Crystal & Space group & Case & Method & Remark & Result & observed \\
\hline
hexagonal ReB2 & P63/mmc & -2% uniaxial strain along [1-100] & PBEsol+SOC & - & density of states within about 0.2 eV of the Fermi level 0.224 states/eV per atom & - \\
MnNi$_{2}$P & Fm$\bar{3}$m & - & PBE & - & magnetic moment 1.00 μB per atom & - \\
MgCdNi4O8 & I-4m2 & - & PET-OMat-S (machine-learned potential) & - & bulk modulus 129 GPa & - \\
PbO & - & sheet, +1.5% biaxial strain in its plane & LDA & - & hole mass (harmonic mean over directions) 1.562 m_e & - \\
YGaSn & P$\bar{6}$2m & - & WC & doubtful: it includes the strain energy of another functional's geometry & formation energy -0.60 eV per atom & - \\
PtPbCSn & P3m1 & at 12 GPa & RPBE & - & density of states within about 0.2 eV of the Fermi level 0.435 states/eV per atom & - \\
Ti$_{2}$SiGe & Pmmm & uniaxial strain ∥ [100]: +1.6% & PBEsol & - & longest distance from Ti to its first shell of neighbours 2.854 Å; mean transverse strain -0.737 % & - \\
Li8MnO6 & R-3 & at 2.5 GPa & r2SCAN & - & lattice constant a 5.270 Å; lattice constant c 14.52 Å; density 2.946 g/cm³; mean distance to the nearest neighbour 1.893 Å; mean distance from the Mn site to its 6 nearest neighbours 1.945 Å & - \\
trigonal Te & P3121 & +1% biaxial strain in the (0001) plane & PBEsol & doubtful: the gap is so narrow that the bands may be crossed or inverted & calculated band gap 0.03 eV & unstrained Te (P3221): band gap = 0.33 eV \\
TiCu & P-6m2 & - & r2SCAN & - & formation energy 0.15 eV per atom & TiCu (P4/nmm): formation enthalpy = -22.25 kJ/mol (calorimetry) \\
wurtzite zinc telluride & P6$_{3}$mc & - & PBE & - & lattice constant a 4.360 Å; lattice constant c 7.175 Å; density 5.426 g/cm³; mean distance to the nearest neighbour 2.675 Å & a = 4.31, c = 7.09 Å (hexagonal high-temperature form, high-temperature form, above 430 C); ZnTe (zincblende, F-43m): density = 5.65 g/cm³ (300 K) \\
NaTlZn$_{2}$F$_{6}$ & Pmm2 & - & PBE & - & calculated smallest direct gap 4.399 eV & - \\
MgSiN2 & R3m & - & PBE+D3 & - & volume 10.9 Å³ per atom & - \\
RuMoGeSi$_{3}$ & P4mm & - & PET-OMat-S (machine-learned potential) & - & elastic constant C44 100.9 GPa; Poisson's ratio (Hill average) 0.347 & - \\
B$_{3}$PAsSb & P3m1 & - & PBE+D3 & - & hole mass (harmonic mean over directions) 0.256 m_e & - \\
LaAuAl$_{3}$ & I4mm & - & PBE & - & density of states within about 0.2 eV of the Fermi level 0.265 states/eV per atom; Drude plasma energy (mean over directions) 4.009 eV; Drude plasma energy (in the basal plane) 4.120 eV; Drude plasma energy (along c) 3.778 eV; resistivity times mean free path, ρλ (mean over directions) 22.27 10⁻¹⁶ Ω m²; resistivity times mean free path, ρλ (in the basal plane) 21.69 10⁻¹⁶ Ω m² & - \\
selenium & C2/m & - & LDA & - & mean Fermi velocity 7.712 10⁵ m/s & - \\
Fe2CoPd2Ni3 & C2/m & -0.8% biaxial strain in the (010) plane & PBEsol & doubtful & strain normal to the (010) plane 0.515 % & - \\
Al$_{4}$PAs$_{3}$ & Pmm2 & - & PBEsol & - & formation energy -0.46 eV per atom & - \\
Be2ZnBr6 & C222 & - & PBEsol & - & volume 33.3 Å³ per atom & - \\
NaMgHBr$_{2}$ & Pmmm & at 1.5 GPa & PBEsol & - & calculated band gap 3.60 eV & - \\
Mg$_{2}$CdZnSe$_{4}$ & P4mm & - & PBE & - & density 5.272 g/cm³; mean distance to the nearest neighbour 2.721 Å; lattice constant a 3.921 Å; lattice constant c 11.11 Å; mean distance from the Se site to its first shell of neighbours 2.771 Å & - \\
Cs2NaCoF6 & R-3m & +1% biaxial strain in the (0001) plane, other dimensions held & PBEsol & - & largest spin moment on one atom 2.988 μB; energy relative to the unstrained cell 0.886 meV/atom; mean in-plane stress, positive in tension 0.787 GPa & - \\
InSbSe$_{2}$ & P3m1 & same cell size and shape as AuSbSe$_{2}$ & PBEsol & - & density of states within about 0.2 eV of the Fermi level 0.943 states/eV per atom; mean Fermi velocity 2.868 10⁵ m/s & - \\
CsS$_{2}$O$_{6}$ & R$\bar{3}$m & - & LDA & - & electron effective mass 0.26 electron masses & - \\
InAl$_{3}$O$_{6}$ & Cm & - & r2SCAN & - & calculated smallest direct gap 2.326 eV & - \\
cubic cesium silver indium chloride & - & - & PBEsol & - & electron effective mass 0.26 electron masses & - \\
ScNiP & Pnma & - & PBE & - & formation energy -1.21 eV per atom & - \\
BaAlGaO$_{3}$H$_{2}$ & P$\bar{6}$2c & - & PBEsol & - & electron effective mass 1.15 electron masses & - \\
HfZr$_{3}$N$_{4}$ & Pm$\bar{3}$m & same cell size and shape as HfTi$_{3}$N$_{4}$ & PBEsol & - & bulk modulus 528 GPa & - \\
CoNi$_{4}$Cu$_{5}$ & P$\bar{6}$m2 & -0.75% isotropic strain within the (0001) plane & EAM (force field) & - & energy relative to the unstrained cell 1.366 meV/atom; mean in-plane stress, positive in tension -2.581 GPa & - \\
β-tin selenide & Cmcm & +0.75% isotropic strain within the (010) plane & B3LYP & doubtful: the step to a band edge, which was taken from another method's bands, may not hold here & calculated band gap 1.28 eV & unstrained SnSe (Pnma): band gap = 0.9 eV (indirect) \\